Compound, Space group, Case, measured, Method, Remark, Result
Tl2ZrF6, P-3m1, -, -, HSE06, -, unit-cell parameter a 6.232 Å; c 4.922 Å; crystal density 6.159 g/cm^3; average nearest-neighbour interatomic distance 2.194 Å; shortest interatomic distance 2.016 Å
Mg3RhPt2, P-3m1, "point defect Cd(Mg) (next to 4 Pt and 4 Rh), 1 in 24", -, r2SCAN, -, unit-cell parameter a 4.411 Å; c 10.80 Å; mean distance between the dopant and its 8 nearest neighbours 2.742 Å; ΔV/V (per-atom volumes) 0.522 %
Rh2Pt9Au, P4/mmm, -, -, r2SCAN, -, unit-cell parameter a 3.937 Å; c 11.80 Å
Pt4Pd5In4, P-1, "point defect Sn(In) (site 2 of 2), 1 in 8", -, r2SCAN, -, unit-cell parameter a 4.116 Å; unit-cell edge length b 7.500 Å; c 7.503 Å; mean distance between the dopant and its 12 nearest neighbours 2.873 Å; ΔV/V (per-atom volumes) 0.213 %
In6GaAs7, Cm, "point defect Pb(In) (site 6 of 6), 1 in 18", -, r2SCAN, -, unit-cell parameter a 7.442 Å; unit-cell edge length b 4.298 Å; c 24.64 Å; mean distance between the dopant and its 4 nearest neighbours 2.756 Å; ΔV/V (per-atom volumes) 1.183 %
Ba2CuO3, Immm, -, -, PBEsol, -, unit-cell parameter a 3.765 Å; unit-cell edge length b 4.088 Å; c 12.90 Å
NiTe, R3m, "point defect Se(Te), 1 in 15", -, r2SCAN, -, unit-cell parameter a 10.43 Å; c 3.603 Å; mean distance between the dopant and its 5 nearest neighbours 2.485 Å; ΔV/V (per-atom volumes) -1.117 %
Au4In5Sn3, Cm, "Cd substituting for In (site 3 of 5), 1 in 15", -, r2SCAN, -, unit-cell parameter a 8.089 Å; unit-cell edge length b 4.686 Å; c 15.54 Å; mean distance between the dopant and its 4 nearest neighbours 2.886 Å; ΔV/V (per-atom volumes) -0.335 %
In3Ga3As2Sb4, Pmm2, "point defect Si(Ga) (site 1 of 3), 1 in 6", -, r2SCAN, -, unit-cell parameter a 4.401 Å; unit-cell edge length b 4.395 Å; c 18.56 Å; mean distance between the dopant and its 4 nearest neighbours 2.640 Å; ΔV/V (per-atom volumes) 0.404 %
ScIn2GaN4, R3m, "point defect P(N) (next to 3 Ga and 3 In), 6.25% P", -, r2SCAN, -, unit-cell parameter a 3.251 Å; c 31.44 Å; mean distance between the dopant and its 6 nearest neighbours 2.423 Å; ΔV/V (per-atom volumes) 4.354 %
FePSe, P2_1/c, -, -, r2SCAN, -, unit-cell parameter a 5.710 Å; unit-cell edge length b 5.685 Å; c 5.768 Å
Tl2PdHgCl6, C2/m, "point defect Pb(Tl), 1 in 6", -, r2SCAN, -, unit-cell parameter a 11.50 Å; unit-cell edge length b 6.920 Å; c 8.048 Å; mean distance between the dopant and its 9 nearest neighbours 3.231 Å; ΔV/V (per-atom volumes) -1.007 %
ZnV2O4, I4_1/amd, "point defect P(Zn), 1 in 4", -, r2SCAN, not the ground state; doubtful, unit-cell parameter a 5.891 Å; c 8.570 Å; mean distance between the dopant and its 4 nearest neighbours 1.905 Å; ΔV/V (per-atom volumes) 0.895 %
L12 TiIr3, -, "point defect Zr(Ti), 1 in 8", -, r2SCAN, -, unit-cell parameter a 3.865 Å; mean distance between the dopant and its 12 nearest neighbours 2.777 Å; ΔV/V (per-atom volumes) 1.077 %
NiTeS2, R-3m, -, -, r2SCAN, -, unit-cell parameter a 3.452 Å; c 22.89 Å; crystal density 5.282 g/cm^3; average nearest-neighbour interatomic distance 2.394 Å; shortest interatomic distance 2.310 Å
Ta2Ni3, P4/nmm, -, -, r2SCAN, -, unit-cell parameter a 3.143 Å; c 13.61 Å; crystal density 13.29 g/cm^3; average nearest-neighbour interatomic distance 2.575 Å; shortest interatomic distance 2.573 Å
La4InGe, P2_1/m, -, -, r2SCAN, -, unit-cell parameter a 6.009 Å; unit-cell edge length b 7.133 Å; c 9.062 Å
CaPd2In7, I4/mmm, -, -, r2SCAN, -, unit-cell parameter a 4.635 Å; c 21.58 Å
Ni7Cu2, P-31m, -, -, r2SCAN, -, unit-cell parameter a 4.282 Å; c 6.069 Å
L10 NiPt, P4/mmm, "point defect Ge(Pt), 1 in 16", -, r2SCAN, -, unit-cell parameter a 2.697 Å; c 3.606 Å; mean distance between the dopant and its 12 nearest neighbours 2.627 Å; ΔV/V (per-atom volumes) -0.072 %
NbPtCu4, F-43m, -, -, r2SCAN, -, unit-cell parameter a 6.759 Å; crystal density 11.66 g/cm^3; average nearest-neighbour interatomic distance 2.525 Å; average distance from Cu to its 6 nearest neighbors 2.390 Å
Hf2Ta2C3, R3m, -, -, r2SCAN, -, unit-cell parameter a 3.204 Å; c 31.05 Å
MgNbRuNi, F-43m, -, -, r2SCAN, -, unit-cell parameter a 6.157 Å; crystal density 7.884 g/cm^3; average nearest-neighbour interatomic distance 2.666 Å; average distance from Ru to its 8 nearest neighbors 2.666 Å
Sc2IrAl, Fm-3m, "Ta substituting for Sc, 1 in 16", -, r2SCAN, -, unit-cell parameter a 6.577 Å; mean distance between the dopant and its 8 nearest neighbours 2.716 Å; ΔV/V (per-atom volumes) 0.338 %
Y3Pd2Al7, R-3m, "Cd substituting for Pd, 1 in 8", -, r2SCAN, -, unit-cell parameter a 5.503 Å; c 26.01 Å; mean distance between the dopant and its 6 nearest neighbours 2.720 Å; ΔV/V (per-atom volumes) 0.733 %
InGa3As2Sb2, C2, "Cd substituting for Ga (site 2 of 2), 1 in 12", -, r2SCAN, -, unit-cell parameter a 13.44 Å; unit-cell edge length b 6.023 Å; c 6.026 Å; mean distance between the dopant and its 4 nearest neighbours 2.693 Å; ΔV/V (per-atom volumes) 1.059 %
Mg2ZnSb2, P3m1, "point defect Cd(Zn), 1 in 9", -, r2SCAN, -, unit-cell parameter a 4.451 Å; c 7.260 Å; mean distance between the dopant and its 7 nearest neighbours 3.035 Å; ΔV/V (per-atom volumes) 0.787 %
Sc10Sb3Te3, P-62m, "point defect In(Sc) (next to 3 Sb, 2 Sc and 3 Te), 1 in 20", -, r2SCAN, -, unit-cell parameter a 8.543 Å; c 5.856 Å; mean distance between the dopant and its 8 nearest neighbours 3.093 Å; ΔV/V (per-atom volumes) 1.537 %
TiAuZn2, Fm-3m, -, -, r2SCAN, -, unit-cell parameter a 6.231 Å; crystal density 10.31 g/cm^3; average nearest-neighbour interatomic distance 2.698 Å; shortest interatomic distance 2.698 Å
Hf2PdAl3, P6_3/mmc, -, -, r2SCAN, -, unit-cell parameter a 5.297 Å; c 8.328 Å
Ag2CdSiS4, Pmn2_1, -, "a = 7.957 Å (single crystal, 294 K, single-crystal X-ray diffraction, on the paper's own axes)", HSE06, -, unit-cell parameter a 7.695 Å; unit-cell edge length b 7.080 Å; c 6.612 Å
sanmartinite (ZnWO4), -, "point defect Ru(Zn), 1 in 4", -, r2SCAN, -, unit-cell parameter a 4.654 Å; unit-cell edge length b 5.719 Å; c 4.939 Å; mean distance between the dopant and its 6 nearest neighbours 2.064 Å; ΔV/V (per-atom volumes) -0.008 %